First-principles data

compound, space group, system, functional, remark, result, experiment
ordered W0.5Mo0.5SSe, "Pm, monoclinic", -, GLLB-SC, doubtful, average electron effective mass 0.59 m_0, -
Pb2ZrGeO6, "Amm2, orthorhombic", biaxially strained by -3.6% in the (100) plane, DFT-PBEsol, without LO-TO splitting, highest Γ-point phonon frequency 714 cm⁻¹, -
ordered Si0.5Ge0.5O2, "P1, triclinic", "P1-ordered, unlike-pair fraction 50%", RPBE+D3, -, calculated band gap Eg 4.4 eV, -
In6PAs2Sb3, Pm, -, DFT-PBEsol, -, volume per atom 31 Å³/atom, -
WZrS2Te2, "Pm, monoclinic", +2.4% [010] uniaxial strain, PBE+D3(BJ), -, "electronic density of states near the Fermi level (within about 0.4 eV) 0.335 states/eV per atom; energy difference ΔE with respect to the unstrained lattice 3.955 meV atom⁻¹; σ (uniaxial, tension positive) 2.150 GPa", -
VFeP2S6, C2, at 3 GPa, rVV10, -, magnetic moment per atom 0.1 μB/atom, -
Li2VSe2, "Fmm2, orthorhombic", -, DFT-PBEsol, -, electronic density of states near the Fermi level (within about 0.2 eV) 0.532 states/eV per atom; spin polarization around the Fermi energy 90.60 %; largest single-site spin moment (m_max) 2.406 μB, -
ScNbO4, "P-4m2, tetragonal", at 12 GPa, DFT-HSE06, -, calculated band gap Eg 3.3 eV, "ScNbO4 (monoclinic wolframite-type, P2/c) at ambient pressure: band gap = 4.8 eV (powder, UV-vis diffuse reflectance)"